Computed values

- AlGaO2Ti4 (space group P-6m2): r2SCAN meta-GGA V/N 12.8 A^3/atom
- CdGeHgSe4 (space group I-4): r2SCAN+rVV10 V/N 26.4 A^3/atom
- Co2LaRu (space group R3m): r2SCAN meta-GGA V/N 19.3 A^3/atom
- B4CaTa (space group P6/mmm): r2SCAN meta-GGA V/N 10.4 A^3/atom
- NiPS4 (space group P-1): r2SCAN+rVV10 V/N 24.1 A^3/atom
- MgV2Rh3 (space group P4/mmm): r2SCAN meta-GGA V/N 14.1 A^3/atom
- MgNi9Sb2 (space group P4/mmm): r2SCAN meta-GGA V/N 12.3 A^3/atom
- SrAg5Se4 (space group Immm): r2SCAN meta-GGA V/N 24.2 A^3/atom
- Gd2MnCrO6 (space group P21/c): r2SCAN+U V/N 11.4 A^3/atom
- C20H18N8NiS4 (space group P-1): r2SCAN+rVV10 V/N 11.1 A^3/atom
- Ir2MgZr (space group P4/mmm): r2SCAN meta-GGA V/N 16.2 A^3/atom
- CeO2PbPu (space group I4mm): r2SCAN meta-GGA V/N 21.5 A^3/atom
- CaAg6Sn6 (space group Immm): r2SCAN meta-GGA V/N 22.2 A^3/atom
- K2MnRh2S6 (space group C2/m): r2SCAN meta-GGA V/N 21.4 A^3/atom
- Dy2K3S6Sm (space group C2/m): r2SCAN+rVV10 V/N 25.8 A^3/atom
- C6H19N4O7P (space group P21): r2SCAN+rVV10 V/N 8.0 A^3/atom [expt.: volume = 8.35 Å³/atom (130 K, diffraction)]